First-principles data

tetragonal LaOBr (P4/nmm) | r2SCAN+rVV10 | atomic volume: 21.2 Å³/atom [observed: volume 21.31 Å³/atom (diffraction)]
rhombohedral ordered SnSe<sub>0.5</sub>S<sub>1.5</sub> (R-3m) | r2SCAN+rVV10 | modulus of rigidity (G): 29 GPa | tensile modulus: 73 GPa
tetragonal CaMg<sub>5</sub>Ni<sub>2</sub>O<sub>8</sub> (I4/mmm) | r2SCAN+U+rVV10, without spin-orbit coupling, averaged at 300 K, over all directions | avg. m<sub>h</sub>*: 1.34 m_0
trigonal Cr<sub>2</sub>ZrC<sub>6</sub>Te<sub>4</sub> (P-3m1) | r2SCAN | atomic volume: 20.1 Å³/atom
tetragonal Na<sub>2</sub>CaPt<sub>2</sub> (I4/mmm) | r2SCAN | atomic volume: 20.5 Å³/atom
orthorhombic CdAl<sub>2</sub>Te<sub>4</sub> (Pmn2<sub>1</sub>) | r2SCAN+rVV10 | calculated VBM–CBM gap: 1.78 eV
Ru2VGa (Fm-3m), (110) surface | r2SCAN | surface energy γ: 2.64 J/m^2
La2TaN2S2 (I4/mmm), face: (0 0 1) | r2SCAN | proportion of the equilibrium crystal habit covered by {001} faces: 57 %
triclinic Hg<sub>10</sub>Zn<sub>6</sub>TcO<sub>17</sub>(OH) (P1) | r2SCAN (remark: the magnetic order is undecided) | magnetic moment: 0.00 μ_B/atom
orthorhombic Zr<sub>8</sub>Ga<sub>3</sub>Ge<sub>11</sub>AsTe (Amm2) | r2SCAN | atomic volume: 18.7 Å³/atom
orthorhombic CaY<sub>2</sub>Be<sub>2</sub>P<sub>4</sub>ON<sub>10</sub> (Cmm2) | HSE06 | calculated VBM–CBM gap: 4.46 eV
triclinic BaLa<sub>2</sub>O<sub>4</sub> (P1) | HSE06 | calculated min. direct gap: 4.54 eV | calculated E<sub>g</sub> (with SOC): 4.51 eV | density: 5.56 g cm⁻³ | E<sub>hull</sub> (compound itself excluded from the hull): 37 meV/atom
rhombohedral C<sub>4</sub>H<sub>2</sub>BN (R3m) | the study of doping limits (r2SCAN+rVV10, against HSE06's band edges) | p-type Fermi-level pinning energy above the valence-band maximum: -1.40 eV | n-type pinning energy below the CBM: 0.54 eV
Li5Si2 (R-3m), (0001) surface | RPBE | energy of nitrogen adsorption with the revised Perdew–Burke–Ernzerhof (RPBE) functional: -0.70 eV
rhombohedral CeZrAs<sub>2</sub> (R-3m) | r2SCAN (remark: the magnetic order is undecided) | largest atom-resolved magnetic moment: 0.91 μB | saturation magnetization: 0.12 T | abs(P(E<sub>F</sub>)): 37 % | energy of the lowest non-ferromagnetic order relative to the ferromagnetic state: 2 meV per magnetic atom
orthorhombic Nb<sub>2</sub>ZnAl<sub>7</sub> (Amm2) | r2SCAN | formation energy per atom: -0.28 eV per atom
monoclinic ZnInGeAs<sub>3</sub> (Cm) | r2SCAN+rVV10 | density: 5.47 g cm⁻³ | E<sub>hull</sub> (compound itself excluded from the hull): 26 meV/atom | cohesive energy E<sub>c</sub>: 3.17 eV per atom
NbMoO4 (P2/c) | r2SCAN | atomic volume: 11.6 Å³/atom
triclinic AlF<sub>3</sub> (P-1) | r2SCAN | compression modulus: 49 GPa [observed: AlF3 (R-3c): bulk modulus 53.06 GPa (powder, 295 K, diamond-anvil X-ray diffraction)]
monoclinic Rb<sub>16</sub>K<sub>16</sub>NaO<sub>8</sub>Cl<sub>15</sub> (P2) | r2SCAN+rVV10 | compression modulus: 18 GPa
monoclinic Lu<sub>2</sub>GaAlO<sub>6</sub> (P2<sub>1</sub>/c) | HSE06 | calculated VBM–CBM gap: 6.70 eV
tetragonal TaAu<sub>2</sub> (I4/mmm) | r2SCAN | modulus of rigidity (G): 55 GPa | tensile modulus: 150 GPa
monoclinic GeNb<sub>2</sub>Te<sub>4</sub> (P2/m) | r2SCAN+rVV10 | density: 6.93 g cm⁻³ | E<sub>hull</sub> (compound itself excluded from the hull): 56 meV/atom | cohesive energy E<sub>c</sub>: 4.44 eV per atom | electronic density of states at the Fermi level N(E<sub>F</sub>): 0.24 per eV per atom
tetragonal Ti<sub>3</sub>Ge (I-4), interstitial helium atom | r2SCAN (remark: in a cell of 16 atoms) | E<sub>b</sub> of one added He atom: -1.63 eV | relaxation volume of one He interstitial: 3.2 Å^3